crystal  symmetry  case  experiment  theory  remark  result
TiRuCoGa  F$\bar{4}$3m  -  -  BEEF-vdW  without LO-TO splitting  top zone-centre optical mode 249 cm^-1
PdP$_2$O$_6$  Pmna  +1.5% uniaxial strain along [100]  unstrained PdP2O6 (Pmna): volume 13.41 Å³/atom (diffraction)  r²SCAN  -  atomic volume 13.6 Å^3/atom
AgTaW$_2$Mo$_4$  P4/mmm  -  -  HSE  doubtful: it includes the strain energy of another functional's geometry  formation energy from the elements 0.27 eV per atom
Cs2Pb2I4ClBr  Amm2  -  -  B3LYP  doubtful: it includes the strain energy of another functional's geometry  E$_{mix}$ (ref. Cs$_2$Pb$_2$Cl$_5$Br and Cs$_2$Pb$_2$I$_5$Br, both Amm2) 7.991 meV per atom
ZrRh$_2$Ag  P4/mmm  -  -  HSE12s  -  minimum optical phonon frequency ω$_{min}$ at the Γ point (imaginary modes negative) 113.0 cm^-1
YSc$_3$Zn$_4$  P4/mmm  -  -  SevenNet-0 (machine-learned potential)  -  formation energy from the elements -0.38 eV per atom
NbVO$_5$  Ama2  +3.6% biaxial strain in the (001) plane, other dimensions held  -  HSE  -  calculated bandgap 3.32 eV
TaRuPt$_4$  F$\bar{4}$3m  -  -  MACE-MPA-0 (machine-learned potential)  -  compression modulus 253 GPa
LiF$_2$H  P6$_3$/mmc  -  -  r²SCAN  doubtful: two programs disagree under PBEsol  static dielectric constant κ 10.7
AlSiP  P3m1  -1.5% biaxial strain in the (0001) plane  -  PET-MAD-S 1.6+D3(BJ) (machine-learned potential)  -  atomic volume 19.8 Å^3/atom
Nb4N5  I4/m  +1.6% biaxial strain in the (001) plane  -  r²SCAN  -  mean density of states in a window of roughly ±0.2 eV centred on E$_F$ 0.238 states/eV per atom; E(ε) − E(0) 10.05 meV per atom; mean in-plane normal stress in the tension-positive convention 8.421 GPa
MgCdSi2Sb3As  P1  -  -  GGA-PBEsol  -  harmonic mean of the directional hole effective masses 0.134 m₀; Voigt–Reuss–Hill shear modulus 22.94 GPa; Young's modulus (Voigt–Reuss–Hill average) 59.99 GPa; maximum zone-centre vibrational frequency of the computational cell 352.9 cm^-1; E$_{mix}$ (ref. MgCdSi$_2$As$_4$ and MgCdSi$_2$Sb$_4$, both I$\bar{4}$) 9.315 meV per atom; Poisson's ratio from the Hill-averaged bulk and shear moduli 0.307
BaCuSn$_3$  I4mm  +1% biaxial strain in the (100) plane  -  HSE  -  minimum optical phonon frequency ω$_{min}$ at the Γ point (imaginary modes negative) 63.35 cm^-1
RuSi2Al6  P-62m  -  -  r2SCAN+SOC  -  formation energy from the elements -0.17 eV per atom
Cd$_2$Zn$_2$Se$_3$Te  Pm  -  -  LAK  -  harmonic mean of the directional hole effective masses 0.321 m₀
BaPd2Sn2  C2/m  -  -  r²SCAN  -  mean density of states in a window of roughly ±0.2 eV centred on E$_F$ 0.523 states/eV per atom
LaIn$_2$O$_4$I  P4/mmm  -  -  r2SCAN+D3(BJ)-ATM  doubtful  conduction-band effective mass 0.15 m₀
MgAgCl$_3$  R$\bar{3}$  +1.5% biaxial strain in the (0001) plane  -  r²SCAN  -  minimum optical phonon frequency ω$_{min}$ at the Γ point (imaginary modes negative) 34.34 cm^-1; mean clamped-ion dielectric constant 3.250; n$_∞$ (orientational average) 1.803; extraordinary minus ordinary refractive index -0.022
ScIn$_2$YN$_4$  C2/m  -  -  r²SCAN  -  mean distance between the yttrium site and the 6 closest atoms 2.367 Å
GeBiTe3  R-3  -  -  rVV10  without LO-TO splitting  top zone-centre optical mode 264 cm^-1
Sc2N  P-3m1  -  -  GGA-PBEsol  -  compression modulus 101 GPa
MgZnCdSeTe$_2$  C2  -  -  r2SCAN+D3(BJ)  -  harmonic mean of the directional hole effective masses 0.316 m₀
La2CoIrGe2  P-4m2  -  -  HSE  doubtful  atomic volume 22.0 Å^3/atom
MgHg$_3$RhNi  C2/m  at 4 GPa  -  HSE  -  calculated bandgap 0.00 eV
LiYPtSn  F$\bar{4}$3m  -  -  PET-OMat-S+D3(BJ) (machine-learned potential)  -  minimum optical phonon frequency ω$_{min}$ at the Γ point (imaginary modes negative) 125.3 cm^-1
Au$_2$CrO$_2$  P$\bar{3}$m1  -0.5% biaxial strain in the (0001) plane  -  HSE  -  spin polarization around the Fermi energy 77.22 %; largest single-site spin moment (m$_{max}$) 2.573 μB; E(ε) − E(0) 0.631 meV per atom; mean in-plane normal stress in the tension-positive convention -1.462 GPa
CuGaBr4  C2  -  -  HSE  -  atomic volume 32.6 Å^3/atom
W$_4$SeS$_3$Te$_4$  Cm  -  -  rVV10  -  formation energy from the elements -0.36 eV per atom
ZnSeF  C2  +2.4% biaxial strain in the (001) plane, other dimensions held  -  HSE  -  calculated minimum direct energy gap 2.946 eV; E(ε) − E(0) 4.390 meV per atom; mean in-plane normal stress in the tension-positive convention 1.235 GPa
LiTaOsSi  F$\bar{4}$3m  -  -  GGA-PBEsol  -  compression modulus 216 GPa
InSb  Cmcm  +1.2% biaxial strain in the (010) plane  -  GGA-PBEsol  doubtful: it relaxed to a cell whose proportions differ from the given one's by over 8%  minimum optical phonon frequency ω$_{min}$ at the Γ point (imaginary modes negative) 16.68 cm^-1
BaCd$_5$  P6/mmm  on the lattice of BaAg5  -  HSE  doubtful  mean density of states in a window of roughly ±0.2 eV centred on E$_F$ 0.349 states/eV per atom